{"formula": "hexagonal Laves phase Be₂Mo", "xc": "r2SCAN", "volume [Å³ per atom]": 10}
{"formula": "Sc3As2S", "sg": "Immm", "xc": "r2SCAN", "volume [Å³ per atom]": 20}
{"formula": "W₄Al₃N₈", "sg": "P6₃/mmc", "xc": "r2SCAN", "volume [Å³ per atom]": 10}
{"formula": "Y₃O₄HSe", "sg": "R3̄m", "xc": "optB86b-vdW", "volume [Å³ per atom]": 15}
{"formula": "Ga₇In₆SbP₁₄", "sg": "R3", "xc": "r2SCANh", "volume [Å³ per atom]": 23}
{"formula": "Al₈Cu₄Hf", "sg": "I4/mmm", "xc": "r2SCAN", "volume [Å³ per atom]": 14}
{"formula": "CaSrRbNF₂", "sg": "P3m1", "xc": "r2SCAN", "volume [Å³ per atom]": 18}
{"formula": "Ac₂O₂CN₂", "sg": "Cmce", "xc": "r2SCAN", "volume [Å³ per atom]": 16}
{"formula": "AlAsO4", "sg": "Cmmm", "xc": "r2SCAN", "volume [Å³ per atom]": 9, "measured": "AlAsO4 (P3121): volume 13.63 Å³/atom (293 K, diffraction)"}
{"formula": "Cr₄C₃N", "sg": "Fmm2", "xc": "r2SCAN", "volume [Å³ per atom]": 8}
{"formula": "NaSbSe₂", "sg": "Fd3̄m", "xc": "r2SCAN", "volume [Å³ per atom]": 26}
{"formula": "In₄Ni₁₂N₃", "sg": "Im3̄m", "xc": "r2SCAN", "volume [Å³ per atom]": 12}
{"formula": "Tm₁₁Sb₂Te₂₀", "sg": "P2/m", "xc": "r2SCAN+rVV10", "volume [Å³ per atom]": 33}
{"formula": "W₂Zr₃C₄", "sg": "P3̄m1", "xc": "r2SCAN", "volume [Å³ per atom]": 13}
{"formula": "In₂MgSiAs₄", "sg": "I4̄2m", "xc": "r2SCAN", "volume [Å³ per atom]": 26}
{"formula": "Ge₂Te₂Se", "sg": "Cmc2₁", "xc": "r2SCAN+rVV10", "volume [Å³ per atom]": 26}
{"formula": "MgRa₂H₂S₂", "sg": "P4̄m2", "xc": "HSE06", "volume [Å³ per atom]": 24}
{"formula": "Bi₂Au₅Sb₄", "sg": "P3̄m1", "xc": "r2SCAN+D4", "volume [Å³ per atom]": 24}
{"formula": "Mn₄Hf₂Si₅", "sg": "Ibam", "xc": "r2SCAN", "volume [Å³ per atom]": 14}
{"formula": "HfCsAsS", "sg": "P2₁/m", "xc": "r2SCAN", "volume [Å³ per atom]": 27}
{"formula": "Hf₆Sc₅N₁₂", "sg": "P3̄m1", "xc": "r2SCAN", "volume [Å³ per atom]": 12}
{"formula": "Sn₂Hf₅N₄", "sg": "P6₃/mmc", "xc": "r2SCAN", "volume [Å³ per atom]": 15}
{"formula": "TiO₂", "sg": "Pbcn", "xc": "r2SCAN", "volume [Å³ per atom]": 10, "measured": "TiO2 (P42/mnm): volume 10.38 Å³/atom (diffraction)"}
{"formula": "Hg₂Zr₆C₅", "sg": "R3̄m", "xc": "r2SCAN", "volume [Å³ per atom]": 15}
{"formula": "o-Ni₄B₃", "xc": "PBEsol", "volume [Å³ per atom]": 8, "measured": "volume 8.36 Å³/atom (diffraction)"}
{"formula": "TaLi₃O₄", "sg": "Pmn2₁", "xc": "PBE0", "volume [Å³ per atom]": 11, "measured": "TaLi3O4 (C2/c): volume 9.43 Å³/atom (293 K, diffraction)"}
{"formula": "La₂SbN", "sg": "P4/nmm", "xc": "r2SCAN+rVV10", "volume [Å³ per atom]": 27}
{"formula": "delafossite CuLaO₂", "sg": "R3̄m", "xc": "HSE06", "volume [Å³ per atom]": 18, "measured": "volume 18.10 Å³/atom (diffraction)"}
{"formula": "V₃B₄S", "sg": "P6̄m2", "xc": "r2SCAN", "volume [Å³ per atom]": 9}
{"formula": "In₂CaAs₂", "sg": "P6₃/mmc", "xc": "r2SCAN", "volume [Å³ per atom]": 27}
{"formula": "W8Sb16O47S", "sg": "P1", "xc": "HSEsol", "volume [Å³ per atom]": 14}
{"formula": "CsH₅S₂Se", "sg": "Pmc2₁", "xc": "HSE06", "volume [Å³ per atom]": 22}